At the SevenNet-l3i5 (machine-learned potential) level, Ca2HfRuO6 (C2/m) shows an atomic volume of 12.5 A^3/atom.
According to GGA-PBEsol, orthorhombic NbWCN (Pmm2) (-3% biaxial strain parallel to (010)) has a theoretical band gap of 0.00 eV.
According to GGA-PBEsol, CdMnTe2 (Cm) (+2.4% uniaxial strain along [010]) has a highest spin moment of any atom of 4.121 μ_B, a strain energy of 2.082 meV per atom and a uniaxial stress (+ tensile, − compressive) of 0.891 GPa.
At the GGA-PBEsol level, Y2ScAlO6 (P-6m2) (at 9 GPa) shows a harmonic average of the effective mass of holes over crystal directions of 1.351 m₀.
According to r²SCAN, orthorhombic Na$_{3}$Ca$_{2}$VO$_{6}$ (Fddd) has a net spin moment of 0.00 μ_B/atom.
At the SevenNet-l3i5 (machine-learned potential) level, monoclinic ScAlSi$_{2}$O$_{7}$ (C2) shows an arithmetic mean of the Voigt and Reuss shear moduli of 72.66 GPa, a VRH Young's modulus of 190.3 GPa, a ν$_{VRH}$ of 0.309, an isotropic aggregate V$_{P}$ of 8.828 km/s, a polycrystalline shear wave velocity of 4.637 km/s and a Debye temperature from elastic wave velocities of 700.1 K.
According to PBE+D3(BJ), W4SSe7 (P3m1) (+3.6% uniaxial strain along [1-100]) has a theoretical direct gap E$_{g}$,dir of 0.916 eV.
According to PBE+D3, orthorhombic CuSn$_{3}$O$_{4}$ (Pmm2) has a theoretical band gap of 0.00 eV.
At the r²SCAN level, CoWP (Pnma) (-1% uniaxial strain along [010]) shows an electronic DOS in a window of about ±0.4 eV centered on the Fermi energy of 0.565 states/eV per atom, a strain energy of 1.016 meV per atom and a uniaxial stress (+ tensile, − compressive) of -2.554 GPa.
At the GGA-PBEsol level, rhombohedral Al$_{2}$B$_{3}$N$_{5}$ (R3m) (-1.5% [0001] uniaxial strain) shows an atomic volume of 7.6 A^3/atom.
At the SevenNet-l3i5 (machine-learned potential) level, La4FeRu3Si4 (I-42m) shows an elastic modulus C$_{44}$ of 20.90 GPa.
According to GGA-PBEsol, ZrSiC2 (R3m) has an average electron effective mass of 0.49 m₀.
According to GGA-PBE, orthorhombic CuO (Cmc2$_{1}$) has an electronic DOS in a window of about ±0.4 eV centered on the Fermi energy of 1.115 states/eV per atom.
According to optB88-vdW, rock-salt NbC (Fm-3m) has a theoretical band gap of 0.00 eV. Experimentally, it has a band gap of 0 eV (NaCl type, a metal, no gap).
According to HSE06@PBE, fergusonite YNbO$_{4}$ (C2/c) has a theoretical band gap of 5.57 eV. In experiments on it, the band gap is 4.55 eV (monoclinic fergusonite, powder, UV-vis diffuse reflectance).
At the GGA-PBE level, monoclinic HfIr$_{2}$NiSi$_{4}$ (Pm) (under biaxial strain of +1.6% in the (010) plane, other dimensions fixed) shows an average distance from each atom to its closest neighbor of 2.409 Å, a shortest center-to-vertex distance in the Hf coordination polyhedron of 2.662 Å and a largest Hf–ligand distance in the first coordination shell of 3.207 Å.